{"formula": "orthorhombic WN", "sg": "Pnma, No. 62", "xc": "r2SCAN", "bulk modulus [GPa]": 370, "lab value": "WN (P-6m2): bulk modulus = 383 GPa"}
{"formula": "orthorhombic NbAuZn2", "sg": "Cmmm, No. 65", "xc": "HSE06", "density of states within about 0.4 eV of the Fermi level [states/eV per atom]": 0.335}
{"formula": "hexagonal Sb2Te", "case": "+3% biaxial strain parallel to (0001)", "xc": "BEEF-vdW", "remark": "without LO-TO splitting", "top optical phonon [cm⁻¹]": 157, "lab value": "Sb2Te (P-3m1): highest zone-centre phonon = 162 cm⁻¹ (film, Raman at room temperature)"}
{"formula": "half-Heusler HfPtGe", "xc": "B3PW91", "computed band gap [eV]": 2.12}
{"formula": "tetragonal VCo3Al2", "sg": "P4/mmm, No. 123", "xc": "PBEsol", "transverse speed of sound in a polycrystal [km/s]": 3.633, "elastic Debye temperature [K]": 536.4}
{"formula": "rhombohedral Na3AuS2", "sg": "R-3c, No. 167", "xc": "DD-r2SCANH", "computed smallest direct gap [eV]": 4.904}
{"formula": "rhombohedral NbGaCl6", "sg": "R-3, No. 148", "xc": "r2SCAN", "lowest optical phonon at the zone centre (negative if imaginary) [cm⁻¹]": 13.87, "mean electronic relative permittivity": 5.106, "long-wavelength refractive index (mean over directions)": 2.260}
{"formula": "tetragonal LaPtP", "sg": "I41md, No. 109", "xc": "r2SCAN", "density of states within about 0.2 eV of the Fermi level [states/eV per atom]": 0.400, "Drude plasma energy (mean over directions) [eV]": 2.452, "Drude plasma energy (in the basal plane) [eV]": 2.755, "Drude plasma energy (along c) [eV]": 1.692, "resistivity times mean free path, ρλ (mean over directions) [10⁻¹⁶ Ω m²]": 30.81, "resistivity times mean free path, ρλ (in the basal plane) [10⁻¹⁶ Ω m²]": 24.76}
{"formula": "monoclinic HgBi2F8", "sg": "C2/m, No. 12", "xc": "PBEsol", "mean electronic relative permittivity": 3.420, "long-wavelength refractive index (mean over directions)": 1.849}
{"formula": "trigonal Co4S3OCl4", "sg": "P3m1, No. 156", "case": "in the Ir4S3OCl4 lattice", "xc": "rVV10", "mean distance to the nearest neighbour [Å]": 2.230, "mean distance from the Co site to its first shell of neighbours [Å]": 2.308}
{"formula": "L21 MnCo2Al", "xc": "PBEsol", "net moment [μB per atom]": 1.00, "lab value": "saturation moment per atom = 0.99 μB (polycrystal, 5 K, SQUID magnetometry)"}
{"formula": "rhombohedral Pb3CdSnS5", "sg": "R3m, No. 160", "case": "ε_[0001] = +1%, uniaxial", "xc": "RS-DDH", "computed band gap [eV]": 0.62}
{"formula": "trigonal YScAlN3", "sg": "P3m1, No. 156", "case": "ε_[1-100] = +1.6%, uniaxial", "xc": "r2SCAN", "mean transverse strain [%]": -0.412}
{"formula": "SiC", "sg": "P-6m2", "case": "-3% uniaxial strain along [0001]", "xc": "MS1", "computed band gap [eV]": 1.91, "lab value": "unstrained SiC (3C): band gap = 2.3 eV (indirect; same value listed for 0 K and room temperature)"}
{"formula": "hexagonal BaCaOSe", "sg": "P63mc, No. 186", "xc": "PBEsol", "remark": "doubtful", "hole mass (harmonic mean over directions) [m_e]": 1.411}
{"formula": "tetragonal LaCrO4", "sg": "I41/a, No. 88", "xc": "vdW-DF2", "remark": "doubtful: it includes the strain energy of another functional's geometry", "energy of formation [eV per atom]": -2.91}
{"formula": "tetragonal Ni4AuGa3", "sg": "P4/mmm, No. 123", "xc": "r2SCAN+rVV10", "volume [Å³ per atom]": 12.3}
{"formula": "tetragonal CaAgMgSi2", "sg": "I-4m2, No. 119", "xc": "r2SCAN", "lattice constant a [Å]": 4.234, "lattice constant c [Å]": 11.06, "density [g/cm³]": 3.827, "mean distance to the nearest neighbour [Å]": 2.630}
{"formula": "Cd4BeSe2Te3", "sg": "Imm2", "xc": "r2SCAN", "energy of formation [eV per atom]": -0.59}
{"formula": "trigonal Ti2C", "sg": "P-3m1, No. 164", "xc": "PBEsol", "resistivity at 300 K [μΩ cm]": 21.6}
{"formula": "tetragonal ordered Ba0.5Sr0.5Ga", "sg": "P4/mmm, No. 123", "xc": "PBEsol", "density of states within about 0.2 eV of the Fermi level [states/eV per atom]": 0.640, "mean Fermi velocity [10⁵ m/s]": 5.082, "shear modulus (Hill average) [GPa]": 19.90, "Young's modulus (Hill average) [GPa]": 49.17, "elastic constant C11 [GPa]": 46.32, "elastic constant C12 [GPa]": 21.67}
{"formula": "tetragonal SrCoSi6", "sg": "P4/mmm, No. 123", "xc": "LDA", "volume [Å³ per atom]": 15.8}
{"formula": "chalcopyrite-type ZnSnSb2", "case": "+0.75% biaxial strain parallel to (110)", "xc": "r2SCAN", "remark": "doubtful: the gap is so narrow that the bands may be crossed or inverted", "computed smallest direct gap [eV]": 0.068, "lab value": "unstrained ZnSnSb2 (chalcopyrite, I-42d): band gap = 0.4 eV"}
{"formula": "tetragonal Y4Co2Pt2BC", "sg": "I4/mmm, No. 139", "xc": "HSE06", "computed band gap [eV]": 0.00}
{"formula": "orthorhombic Al3P2As", "sg": "C222, No. 21", "xc": "PET-OMat-S (machine-learned potential)", "volume [Å³ per atom]": 21.7}
{"formula": "tetragonal LiLa2AuO2Se2", "sg": "P-4m2, No. 115", "xc": "MGGAC", "mean electron mass [electron masses]": 0.36}
{"formula": "monoclinic Sc6BiSb2S3", "sg": "C2/m, No. 12", "xc": "AM05", "density of states within about 0.4 eV of the Fermi level [states/eV per atom]": 0.505, "energy of mixing from Sc2BiS and Sc2SbS in the R-3m structure [meV/atom]": 2.691}
{"formula": "monoclinic V5Ni", "sg": "P2/m, No. 10", "xc": "PBEsol", "remark": "doubtful: it relaxed to a cell whose proportions differ from the given one's by over 8%", "bulk modulus [GPa]": 207}
{"formula": "orthorhombic Ca2CuSi", "sg": "Amm2, No. 38", "xc": "HSE06", "remark": "doubtful: it includes the strain energy of another functional's geometry", "energy of formation [eV per atom]": -0.31}
{"formula": "orthorhombic SrIrGe3", "sg": "Fmm2, No. 42", "xc": "r2SCAN", "volume [Å³ per atom]": 20.2}
{"formula": "monoclinic Sb2S3", "sg": "P21/c, No. 14", "xc": "HSE06+D3(BJ)", "computed band gap [eV]": 2.29, "lab value": "Sb2S3 (orthorhombic, Pnma): band gap = 1.7 eV (300 K)"}
{"formula": "tetragonal Zr2Co", "sg": "I4/mcm, No. 140", "xc": "HISS+SOC", "volume [Å³ per atom]": 18.3, "lab value": "volume = 18.62 Å³/atom (diffraction)"}